Computed values

Ti₂CN (P3m1) was studied in GFN1-xTB (tight binding), where its V/N equals 10 Å³/atom.
Within PET-OMAD-S (machine-learned potential), Sc2AsSb (R-3m) (+0.75% biaxial strain in the (10-10) plane) is found to have a V/N of 22 Å³/atom.
Cd₂Hg₂STe₃ (P3m1) was studied in r2SCAN meta-GGA, where its V/N equals 33 Å³/atom.
NbMo₂S₄ (C2/m) was studied in r2SCAN meta-GGA, where its V/N equals 17 Å³/atom.
As measured, unstrained CoPt (P4/mmm) has a volume of 13.34 Å³/atom (diffraction). Within DFT-LDA, fct CoPt (-0.75% (001) biaxial strain) is found to have a V/N of 13 Å³/atom.
Measurements on unstrained Sr3Ru2O7 (I4/mmm) find a volume of 12.96 Å³/atom (diffraction). tetragonal bilayer strontium ruthenate (-1.6% (001) biaxial strain) was studied in r2SCAN meta-GGA, where its V/N equals 13 Å³/atom.
Within AM05+U, Sr₂CrSbO₆ (C2/m) (parallel spin alignment) is found to have a V/N of 12 Å³/atom.
Within r2SCAN+D3(BJ)-ATM, C₈H₁₀P₂ (P2₁/c) (P = 2 GPa) is found to have a V/N of 9 Å³/atom.
Within PET-OMat-S (machine-learned potential), TaW₆Al (R3̄m) is found to have a V/N of 16 Å³/atom.
WRu (Pm3̄m) was studied in HISS, where its V/N equals 15 Å³/atom.
Within DFT (PBEsol), V₃Mo₄ (I4/mmm) (-1.5% (110) biaxial strain) is found to have a V/N of 14 Å³/atom.
TiMo3 (Fm-3m) (at 5 GPa) was studied in optB88-vdW, where its V/N equals 15 Å³/atom.